How well do first-principles methods describe K3Hg(NO2)4(NO3) (Pnma)?

Volume: calculated: r²SCAN+rVV10 14.27 Å³/atom; r²SCAN 14.94 Å³/atom | lab: 14.87 Å³/atom (diffraction)